Simulation summary

orthorhombic Ru₃Pt in Imm2 (+2.25% biaxial strain in (001), no Poisson relaxation) was studied in RPBE, where its density of states within about 0.2 eV of the Fermi level equals 1.208 states/eV per atom and its mean Fermi velocity equals 3.582 10⁵ m/s.
cubic V₄N in Pm3̄m was studied in GGA-PBE, where its density of states within about 0.2 eV of the Fermi level equals 1.292 states/eV per atom.
orthorhombic Ru₃Ni₃P₄ in Pmm2 was studied in r²SCAN, where its density of states within about 0.2 eV of the Fermi level equals 0.374 states/eV per atom, its spin polarisation near the Fermi level equals -17.72 % and its largest spin moment on one atom equals 0.339 μB.
NbSbI in P-6m2 was studied in PW91, where its density of states within about 0.2 eV of the Fermi level equals 0.623 states/eV per atom.
tetragonal VAu₄ in I4/m (ε_biax = +1.2% in the (110) plane) was studied in DFT-LDA, where its density of states within about 0.2 eV of the Fermi level equals 0.954 states/eV per atom, its spin polarisation near the Fermi level equals 74.12 %, its largest spin moment on one atom equals 1.768 μB, its energy relative to the unstrained cell equals 2.765 meV/atom and its mean in-plane stress, positive in tension equals 2.199 GPa. Measurements on unstrained VAu4 (I4/m) find an ordered moment of 1 μB (for V, pulsed-field magnetization).
HfZrTi2N4 in Pmmm was studied in DFT-LDA, where its density of states within about 0.2 eV of the Fermi level equals 0.388 states/eV per atom.
Within vdW-DF-cx, orthorhombic NiCu₃ in Cmmm (external pressure of 3 GPa) is found to have a density of states within about 0.2 eV of the Fermi level of 0.500 states/eV per atom and a mean Fermi velocity of 5.565 10⁵ m/s.
Within GGA-PBE, MoRu in P-6m2 (+1.2% biaxial strain in the (0001) plane) is found to have a density of states within about 0.2 eV of the Fermi level of 0.998 states/eV per atom, a mean Fermi velocity of 4.662 10⁵ m/s, an energy relative to the unstrained cell of 7.619 meV/atom and a mean in-plane stress, positive in tension of 6.211 GPa.
orthorhombic NbTiO₄ in Cmmm was studied in GGA-PBEsol, where its density of states within about 0.2 eV of the Fermi level equals 0.573 states/eV per atom.
Within DFT-LDA, trigonal Ge₂SbGaTe₅ in P3m1 (ε_biax = -0.75% in the (0001) plane) is found to have a density of states within about 0.2 eV of the Fermi level of 0.308 states/eV per atom.
Within SCAN, rock-salt YSe in Fm-3m (at 1 GPa) is found to have a density of states within about 0.2 eV of the Fermi level of 0.485 states/eV per atom and a mean Fermi velocity of 8.697 10⁵ m/s.
Within r2SCAN+D3(BJ), trigonal VReSTe₃ in P3m1 (external pressure of 2 GPa) is found to have a density of states within about 0.2 eV of the Fermi level of 0.942 states/eV per atom.